We ran B1WC on a neutral arsenic-on-aluminum antisite defect (As(Al)) (next to 4 As) in InAlPAs (space group Pmm2) (32-site supercell) and found that its calculated maximum bandgap in the neighbourhood of the Fermi energy is 0.728 eV and its calculated energy of the lowest unoccupied state relative to the highest occupied state is 0.728 eV. When a zinc substitutional on mercury (Zn(Hg)) (next to 1 Se and 3 Te) in Cd3Hg3SeTe5 (space group P3m1) (dopant: Zn, 16.7%) is calculated with DFT-HSE06, the calculated maximum bandgap in the neighbourhood of the Fermi energy is 0.365 eV and the calculated energy of the lowest unoccupied state relative to the highest occupied state is 0.365 eV. We ran evGW0@r2SCAN on a neutral cesium-on-potassium antisite defect (Cs(K)) in Cs3KS2 (space group P-4m2) (24-site supercell) and found that its calculated maximum bandgap in the neighbourhood of the Fermi energy is 3.380 eV and its calculated energy of the lowest unoccupied state relative to the highest occupied state is 3.380 eV. When a magnesium substitutional on antimony (Mg(Sb)) (5-fold site) in a sheet of InSb2S4F (1 in every 8 substituted) is calculated with DFT-HSE06, the calculated maximum bandgap in the neighbourhood of the Fermi energy is 1.517 eV, the calculated energy of the lowest unoccupied state relative to the highest occupied state is 0.389 eV, the net spin magnetization integrated over the cell is 1 μB and the largest atomic spin magnetic moment is 0.226 μB. When the neutral selenium vacancy (V(Se)) (site 1 of 3) in Cd2SSe (space group Pmm2) (32-site supercell) is calculated with GW (G0W0 from HSE06), the calculated maximum bandgap in the neighbourhood of the Fermi energy is 2.369 eV and the calculated energy of the lowest unoccupied state relative to the highest occupied state is 2.369 eV. When a neutral calcium-on-iron antisite defect (Ca(Fe)) in double perovskite Ca2FeOsO6 (space group P2_1/c) (40-site supercell) is calculated with DFT-HSE06, the calculated maximum bandgap in the neighbourhood of the Fermi energy is 0.341 eV, the calculated energy of the lowest unoccupied state relative to the highest occupied state is 0.341 eV, the net spin magnetization integrated over the cell is 26 μB and the largest atomic spin magnetic moment is 4.179 μB. Measurements on undoped Ca2FeOsO6 (P21/c) find a band gap of 1.2 eV. We ran DFT-HSE06 on Cd2Si2PAs3 (space group C2) and found that its calculated maximum bandgap in the neighbourhood of the Fermi energy is 1.755 eV and its calculated energy of the lowest unoccupied state relative to the highest occupied state is 1.755 eV. When LiHg2TlS4 (space group I-42m) is calculated with DFT-HSE06, the calculated maximum bandgap in the neighbourhood of the Fermi energy is 1.317 eV and the calculated energy of the lowest unoccupied state relative to the highest occupied state is 1.317 eV.